First-principles data

Calculations on a rutile TiO2 supercell (8 formula units) with 1 Sn substituting for Ti ((110) film clamped to the lattice of RuO2, space group C2/m, the ideal rutile cell's axes a ≤ b) with DFT (LDA) (remark: not checked against measurements) yield a lattice constant a of 4.479 angstrom, a cell parameter along the b axis of 4.479 angstrom, a lattice parameter c of 3.077 angstrom, a Vf.u. of 30.86 Å^3 and a maximum deviation of the cell angles from 90° of 1.2 °. Calculations on layered hexagonal (held flat) AlN with Hf on 4.17% of the cation sites and C on 4.17% of the anion sites (stress-free, one quasi-random Al46Hf2C2N46 cell) with DFT (LDA) (remark: not checked against measurements) yield an a of 3.298 angstrom and a lattice constant c of 4.152 angstrom. With r2SCAN+rVV10, we obtain for polar orthorhombic (Pca21) HfO2 with Y on 6.25% of the cation sites and compensating vacancies on 1.56% of the O sites ((001) film at +3% biaxial strain, one quasi-random Hf30Y2O63 cell) (remark: not checked against measurements) an a of 5.402 angstrom, a unit-cell edge b of 5.185 angstrom and a lattice constant c of 4.992 angstrom. Calculations on Pca2₁ ZrO2 with 3.12% Zn on cation sites, compensated by vacancies on 1.56% of O sites ((111) film at -2% biaxial strain, one quasi-random Zr31ZnO63 cell) with DFT-PBEsol (remark: not checked against measurements) yield an a of 5.210 angstrom, a unit-cell edge b of 5.019 angstrom and a lattice constant c of 5.050 angstrom. With DFT (LDA), we obtain for wurtzite AlN with 2.08% Li and 4.17% Si on the cation sublattice (stress-free, one quasi-random Al45Si2LiN48 cell) (remark: not checked against measurements) an a of 3.084 angstrom and a lattice constant c of 4.936 angstrom. With DFT (LDA), we obtain for anatase TiO2 with 1 Ga for Ti and 1 P for Ti in 8 formula units (lowest arrangement found, stress-free, space group P1, the ideal anatase cell's axes a ≤ b) (remark: not checked against measurements) a lattice constant a of 3.623 angstrom, a cell parameter along the b axis of 3.752 angstrom, a lattice parameter c of 9.902 angstrom, a Vf.u. of 33.65 Å^3 and a maximum deviation of the cell angles from 90° of 0.4 °. With DFT (LDA), we obtain for B1-phase AlN with Ca occupying 16.7% and Hf occupying 16.7% of cation sites (stress-free, one quasi-random Al32Ca8Hf8N48 cell) (remark: not checked against measurements) an a of 4.270 angstrom. Calculations on the 8-formula-unit SrTiO3 perovskite supercell with 7 Ca substituted for Sr (one quasi-random cell, stress-free, space group Pm, pseudocubic axes a ≤ b ≤ c) with r2SCAN+rVV10 (remark: not checked against measurements) yield a lattice constant a of 3.815 angstrom, a cell parameter along the b axis of 3.824 angstrom, a lattice parameter c of 3.826 angstrom, a Vf.u. of 55.82 Å^3, an average bond angle at the anions bridging octahedra of 156.0 ° and a maximum deviation of the cell angles from 90° of 0.7 °. With DFT-PBEsol, we obtain for layered hexagonal Al0.75Sc0.25N alloyed with La (8.33% of the cation sublattice), flat layers imposed (clamped to the wurtzite phase's (0001) plane at 0% biaxial strain, one quasi-random Al32Sc12La4N48 cell) (remark: not checked against measurements) an a of 3.297 angstrom and a lattice constant c of 4.650 angstrom. With DFT (LDA), we obtain for an anatase TiO2 supercell of 16 formula units with 1 Al substituting for Ti and 1 F for O (lowest arrangement found, stress-free, space group Pm, the ideal anatase cell's axes a ≤ b) (remark: not checked against measurements) a lattice constant a of 3.736 angstrom, a cell parameter along the b axis of 3.738 angstrom, a lattice parameter c of 9.440 angstrom and a Vf.u. of 32.96 Å^3. Calculations on a perovskite SrTiO3 supercell of 4 formula units with 2 Ti replaced by Nb and 1 Sr removed (lowest arrangement found, stress-free, space group C2, pseudocubic axes a ≤ b ≤ c) with r2SCAN+rVV10 (remark: not checked against measurements) yield a lattice constant a of 3.902 angstrom, a cell parameter along the b axis of 3.934 angstrom, a lattice parameter c of 3.946 angstrom, a Vf.u. of 60.58 Å^3 and an average bond angle at the anions bridging octahedra of 170.3 °. With DFT (LDA), we obtain for the rock-salt phase of Al0.67Sc0.33N containing 4.17 at.% Mg (cation basis) and 4.17 at.% O (anion basis) (stress-free, one quasi-random Al30Sc16Mg2N46O2 cell) (remark: not checked against measurements) an a of 4.185 angstrom. With DFT-PBEsol, we obtain for Ruddlesden-Popper Sr3Ti2O7 with 2 Hf for Ti in 2 formula units (lowest arrangement found, stress-free, space group Cc, the ideal Ruddlesden-Popper cell's axes a ≤ b) (remark: not checked against measurements) a lattice constant a of 3.978 angstrom, a cell parameter along the b axis of 3.978 angstrom, a lattice parameter c of 20.615 angstrom, a Vf.u. of 163.13 Å^3, an average bond angle at the anions bridging octahedra of 163.7 ° and a maximum deviation of the cell angles from 90° of 0.2 °. With r2SCAN+rVV10, we obtain for zinc blende GaN co-doped with 4.17% Zn and 2.08% Nb on the cation sites (stress-free, one quasi-random Ga45Zn2NbN48 cell) (remark: not checked against measurements) an a of 4.502 angstrom. With DFT (LDA), we obtain for layered hexagonal (held flat) GaN with Ca on 8.33% of the cation sites and Zr on 8.33% of the cation sites (stress-free, one quasi-random Ga40Ca4Zr4N48 cell) (remark: not checked against measurements) an a of 3.377 angstrom and a lattice constant c of 4.631 angstrom. Calculations on zinc blende AlN co-doped with 25% Ca and 12.5% Ta on the cation sites (stress-free, one quasi-random Al30Ca12Ta6N48 cell) with r2SCAN+rVV10 (remark: not checked against measurements) yield an a of 4.622 angstrom. Calculations on rocksalt MgO ((001) film at -2% biaxial strain, space group I4/mmm, pseudocubic axes a ≤ b) with r2SCAN+rVV10 (remark: not checked against measurements) yield a lattice constant a of 4.103 angstrom, a cell parameter along the b axis of 4.103 angstrom, a lattice parameter c of 4.238 angstrom and a Vf.u. of 17.84 Å^3. Calculations on a (001) superlattice of anatase TiO2 and SiO2 (2 and 2 cation planes in turn, stress-free, space group P21/m, the ideal anatase cell's axes a ≤ b) with r2SCAN+rVV10 (remark: not checked against measurements) yield a lattice constant a of 3.519 angstrom, a cell parameter along the b axis of 3.592 angstrom, a lattice parameter c of 9.322 angstrom, a Vf.u. of 29.36 Å^3 and a maximum deviation of the cell angles from 90° of 4.4 °. With DFT-r2SCAN, we obtain for orthorhombic Ca-Ag compound Ca2Ag7 (Cmcm, #63) (axes b < a < c) a lattice constant a of 9.471 angstrom, a unit-cell edge length b of 5.532 angstrom and a lattice parameter c of 14.059 angstrom. With DFT (LDA), we obtain for o-Hf0.5Zr0.5O2 (Pca2₁, polar) with 3.12% of O sites vacant and uncompensated ((111) film at 0% biaxial strain, one quasi-random Hf16Zr16O62 cell) (remark: not checked against measurements) an a of 5.195 angstrom, a unit-cell edge b of 5.002 angstrom and a lattice constant c of 4.989 angstrom. Calculations on orthorhombic Ca-Au-Sn compound CaAuSn (Imm2, #44) (axes a < b < c) with DFT-r2SCAN yield a lattice constant a of 4.752 angstrom, a unit-cell edge length b of 7.349 angstrom and a lattice parameter c of 8.249 angstrom. With DFT (LDA), we obtain for zinc blende AlN with Zn on 25% of the cation sites and Si on 25% of the cation sites (stress-free, one quasi-random Al24Zn12Si12N48 cell) (remark: not checked against measurements) an a of 4.332 angstrom. Calculations on polar orthorhombic (Pca21) ZrO2 with Sc on 9.38% of the cation sites and V on 9.38% of the cation sites (stress-free, one quasi-random Zr26Sc3V3O64 cell) with DFT-r2SCAN (remark: not checked against measurements) yield an a of 5.313 angstrom, a unit-cell edge b of 5.036 angstrom and a lattice constant c of 5.084 angstrom. With HSE06 (as a correction to r2SCAN forces), we obtain for monoclinic zirconium(IV) oxide (P2_1/c, #14) a lattice constant a of 5.124 angstrom, a unit-cell edge length b of 5.233 angstrom, a lattice parameter c of 5.260 angstrom and a unit-cell angle β of 99.024 °. In the lab, it shows a = 5.147, b = 5.205, c = 5.319 Å (powder XRD, on the paper's own axes). With DFT (LDA), we obtain for zinc blende GaN co-doped with 4.17% Zn and 4.17% Zr on the cation sites (stress-free, one quasi-random Ga44Zn2Zr2N48 cell) (remark: not checked against measurements) an a of 4.480 angstrom. With r2SCAN+rVV10, we obtain for polar o-ZrO2 with 6.25% of the cations replaced by Ti ((001) film at -2% biaxial strain, one quasi-random Zr30Ti2O64 cell) (remark: not checked against measurements) an a of 5.159 angstrom, a unit-cell edge b of 4.940 angstrom and a lattice constant c of 5.132 angstrom. With r2SCAN+rVV10, we obtain for lanthanum-doped TiO2 anatase (4 La in place of titanium and 2 vacant oxygen sites in 8 formula units) (lowest arrangement found, stress-free, space group P21/c, the ideal anatase cell's axes a ≤ b) (remark: not checked against measurements; the anatase cell is probably only metastable; the anatase cell is partly reconstructed) a lattice constant a of 3.740 angstrom, a cell parameter along the b axis of 4.030 angstrom, a lattice parameter c of 11.834 angstrom, a Vf.u. of 44.16 Å^3 and a maximum deviation of the cell angles from 90° of 8.0 °. With DFT-r2SCAN, we obtain for wurtzite AlN with Si on 2.08% of the cation sites and C on 2.08% of the anion sites (stress-free, one quasi-random Al47SiCN47 cell) (remark: not checked against measurements) an a of 3.107 angstrom and a lattice constant c of 4.980 angstrom. With DFT (LDA), we obtain for rock salt AlN with Zn on 4.17% of the cation sites and Hf on 4.17% of the cation sites (stress-free, one quasi-random Al44Zn2Hf2N48 cell) (remark: not checked against measurements) an a of 4.054 angstrom. With DFT (LDA), we obtain for wurtzite GaN with 25% Zn and 25% Ti on the cation sublattice (stress-free, one quasi-random Ga24Zn12Ti12N48 cell) (remark: not checked against measurements) an a of 3.192 angstrom and a lattice constant c of 5.139 angstrom. With r2SCAN+rVV10, we obtain for zinc blende Al0.67Sc0.33N with Mg on 2.08% of the cation sites and O on 2.08% of the anion sites (stress-free, one quasi-random Al31Sc16MgN47O cell) (remark: not checked against measurements) an a of 4.535 angstrom. Calculations on layered hexagonal (held flat) Ga0.75Sc0.25N with Gd on 12.5% of the cation sites (stress-free, one quasi-random Ga30Sc12Gd6N48 cell) with DFT (LDA) (remark: not checked against measurements) yield an a of 3.478 angstrom and a lattice constant c of 4.591 angstrom.